DFT results

Within HSE06, an antimony dopant on a selenium site (site 1 of 3) in PdGeSe3 (C2/m, no. 12) (1 of 18 replaced) is found to have a computed widest gap near the Fermi level of 0.978 eV, a computed gap between filled and empty levels of 0.978 eV, a net spin moment of the cell of 1 μB and a largest spin moment on one atom of 0.351 μB.
Within HSE06, a neutral arsenic vacancy (site 7 of 8) in ordered In0.125Ga0.375Al0.5As (Pm, no. 6) (64-atom simulation cell) is found to have a computed widest gap near the Fermi level of 0.651 eV, a computed gap between filled and empty levels of 0.000 eV, a net spin moment of the cell of 1 μB and a largest spin moment on one atom of 0.097 μB.
Within PBEsol, a germanium dopant on a gallium site (site 6 of 7) in ordered Ga0.875Al0.125P0.25As0.75 (R3m, no. 160) (1 of 21 replaced) (remark: doubtful: it relaxed to a cell whose proportions differ from the given one's by over 8%) is found to have a computed widest gap near the Fermi level of 0.483 eV and a computed gap between filled and empty levels of 0.000 eV.
Within HSE06, a nitrogen dopant on a phosphorus site (site 2 of 2) in ordered HgGeP1.5As0.5 (C2, no. 5) (1 of 12 replaced) is found to have a computed widest gap near the Fermi level of 0.537 eV and a computed gap between filled and empty levels of 0.537 eV.
Within HSE06, BaO8Cl2 (Fddd, no. 70) is found to have a computed widest gap near the Fermi level of 8.049 eV and a computed gap between filled and empty levels of 8.049 eV.
Within HSE06, S substituting for O (site 2 of 7) in BaCdP2O7 (P-1) (1 in 28) is found to have a computed widest gap near the Fermi level of 5.098 eV and a computed gap between filled and empty levels of 5.098 eV.
A neutral tin vacancy in ordered MgSn0.5Si0.5N2 (P2221, no. 17) (32-atom simulation cell) was studied in DD-r2SCANH, where its computed widest gap near the Fermi level equals 2.363 eV, its computed gap between filled and empty levels equals 2.363 eV, its net spin moment of the cell equals 4 μB and its largest spin moment on one atom equals 0.769 μB.
FrNbOBr4 (C2, no. 5) was studied in RS-DDH, where its computed widest gap near the Fermi level equals 3.760 eV and its computed gap between filled and empty levels equals 3.760 eV.
A nitrogen dopant on an oxygen site (next to 1 Cu and 2 W) in CuGaW2O8 (C2/c, no. 15) (1 of 32 replaced) was studied in HISS (remark: doubtful), where its computed widest gap near the Fermi level equals 1.128 eV.
A neutral lead-on-tin antisite defect in a sheet of PbSnSe2 (36-atom simulation cell) was studied in HSE06, where its computed widest gap near the Fermi level equals 1.252 eV and its computed gap between filled and empty levels equals 1.252 eV.
Within DD-r2SCANH, W substituting for Ta in SbTaO4 (Pnna) (1 in 8) is found to have a computed widest gap near the Fermi level of 2.060 eV, a computed gap between filled and empty levels of 1.752 eV, a net spin moment of the cell of 1 μB and a largest spin moment on one atom of 0.476 μB. Experiment gives undoped SbTaO4 (phase not stated) a band gap of 3.7 eV (powder).
Within r2SCAN, a neutral oxygen vacancy (next to 1 V and 1 W) in VNbW2O10 (P4mm, no. 99) (28-atom simulation cell) (remark: doubtful: the moment doesn't fit the electron count, so bands are partly filled on this k-mesh) is found to have a computed widest gap near the Fermi level of 2.271 eV and a computed gap between filled and empty levels of 0.000 eV.
HgZn5Se2Te4 (P3) was studied in HSE12, where its computed widest gap near the Fermi level equals 1.835 eV and its computed gap between filled and empty levels equals 1.835 eV.
Within RS-DDH, a neutral phosphorus-on-gallium antisite defect in GaPO2S2 (P1, no. 1) (36-atom simulation cell) is found to have a computed widest gap near the Fermi level of 5.082 eV and a computed gap between filled and empty levels of 5.082 eV.
Within MGGAC, AlB2P2As (C2, no. 5) is found to have a computed widest gap near the Fermi level of 1.314 eV and a computed gap between filled and empty levels of 1.314 eV.
Within r2SCAN, Se substituting for O (6-fold site) in Ca2Ga2O5 (Ima2) (1 in 20) is found to have a computed widest gap near the Fermi level of 2.539 eV and a computed gap between filled and empty levels of 2.539 eV.
Within r2SCAN+D3(BJ), Re substituting for Mo (site 4 of 4) in Mo4S7Te (P3m1) (1 in 12) is found to have a computed widest gap near the Fermi level of 0.438 eV and a computed gap between filled and empty levels of 0.000 eV.
Within DD-RSH-CAM, Sb substituting for Si in ilmenite-type ZnSiO3 (R-3) (1 in 8) is found to have a computed widest gap near the Fermi level of 3.737 eV, a computed gap between filled and empty levels of 2.318 eV, a net spin moment of the cell of 1 μB and a largest spin moment on one atom of 0.201 μB.
InAl5N4As2 (R3) was studied in PBEsol, where its computed widest gap near the Fermi level equals 0.553 eV and its computed gap between filled and empty levels equals 0.553 eV.
A neutral magnesium vacancy in MgCu2O4 (I41/amd, no. 141) (28-atom simulation cell) was studied in HSE06 (remark: doubtful), where its computed widest gap near the Fermi level equals 0.757 eV.
Within PBEsol+D3, a cadmium dopant on a mercury site (site 2 of 2) in MgHg2Zn3Te6 (P3m1, no. 156) (1 of 8 replaced) is found to have a computed widest gap near the Fermi level of 0.520 eV and a computed gap between filled and empty levels of 0.520 eV.
Within HSE06, an antimony dopant on a zinc site in BeZnSi2P4 (I-4, no. 82) (1 of 4 replaced) is found to have a computed widest gap near the Fermi level of 0.407 eV and a computed gap between filled and empty levels of 0.000 eV.
Within HSE06, a neutral bromine vacancy (site 2 of 2) in cesium copper tribromide (CsCuBr3) (I4/mmm, no. 139) (30-atom simulation cell) is found to have a computed widest gap near the Fermi level of 1.938 eV, a computed gap between filled and empty levels of 0.294 eV, a net spin moment of the cell of 1 μB and a largest spin moment on one atom of 0.503 μB. In the lab, undoped CsCuBr3 (orthorhombic, face-sharing octahedral dimers, C2221) shows a band gap of 1.8 eV (powder, 300 K, diffuse reflectance UV-Vis).
SrUSe2O8 (P-1, no. 2) was studied in HSE06, where its computed widest gap near the Fermi level equals 3.849 eV and its computed gap between filled and empty levels equals 3.849 eV.